Calculated properties

hybrid DFT (HSE06) gives AuCuO2 [R-3m] an average DOS within approximately ±0.2 eV of the Fermi level of 0.331 states/eV per atom and an average band velocity magnitude at E_F of 4.632 10⁵ m/s.

DFT-PBEsol gives Sn2Cu3Au3 [Pmmm] an average DOS within approximately ±0.2 eV of the Fermi level of 0.346 states/eV per atom.

Experiment gives unstrained Ni0.5Pt0.5 (alloy, Fm-3m) an ordered moment of 0.28 μB (for Ni, magnetic diffuse neutron scattering). DFT-PBEsol predicts that CuAu-type PtNi (+2.4% (100) biaxial strain, out-of-plane dimension fixed) has an average DOS within approximately ±0.2 eV of the Fermi level of 1.558 states/eV per atom, an average band velocity magnitude at E_F of 3.067 10⁵ m/s, a degree of spin polarisation around E_F of -53.26 %, a largest local magnetic moment (spin contribution) of 0.734 μB, an energy difference ΔE with respect to the unstrained lattice of 24.33 meV atom⁻¹ and a ⟨σ_∥⟩ (tension positive) of 11.81 GPa.

DFT (r2SCAN) predicts that Ti6IrCo [I4/mmm] (+6.75% shear strain between [110] and [001]) has an average DOS within approximately ±0.2 eV of the Fermi level of 1.042 states/eV per atom, a degree of spin polarisation around E_F of -0.08 % and a largest local magnetic moment (spin contribution) of 1.358 μB.